{"compound": "Sn3N4 (tin nitride)", "space_group": "#220", "method": "DFT (LDA)", "remark": "doubtful", "hole effective mass (harmonic mean over directions) [m0]": 1.655}
{"compound": "I-gold(I) bromide", "method": "PBEsol+D3(BJ)", "V/N [A^3/atom]": 25.3, "observed": "volume = 27.85 Å³/atom (diffraction)"}
{"compound": "TlCl (thallium chloride)", "space_group": "#63", "system": "biaxially strained by -0.5% in the (100) plane", "method": "GLLB-SC", "hole effective mass (harmonic mean over directions) [m0]": 0.528, "observed": "unstrained TlCl (CsCl structure, Pm-3m): hole mass = 0.58 m_e (along parallel, polaron mass, X point)"}
{"compound": "HfWC2", "space_group": "#123", "method": "PET-OMAD-S (machine-learned potential)", "single-crystal elastic constant C44 [GPa]": 113.0, "Poisson's ratio (Voigt–Reuss–Hill average)": 0.281, "polycrystalline longitudinal elastic wave velocity vl [km/s]": 5.843, "polycrystalline transverse sound velocity [km/s]": 3.224, "elastic Debye temperature θD [K]": 479.3}